Calculated properties

Measurements on unstrained CaTiF6 (R-3m) find a volume of 16.99 Å³/atom (diffraction). We ran DFT (PBEsol) on CaTiF6 (space group Fm-3m) (+2% biaxial strain in the (001) plane) and found that its mean atomic volume is 18.0 Å^3/atom.
We ran DFT (r2SCAN) on Sr₂RuAlS₆ (space group Fm3̄m, cubic) and found that its mean atomic volume is 20.8 Å^3/atom.
We ran hybrid DFT (HSE06) on BaYSe₂F (space group P4/mmm, tetragonal) and found that its mean atomic volume is 27.0 Å^3/atom.
When BaLi₂O₂ (space group I4₁/amd, tetragonal) is calculated with DFT (r2SCAN), the mean atomic volume is 15.8 Å^3/atom.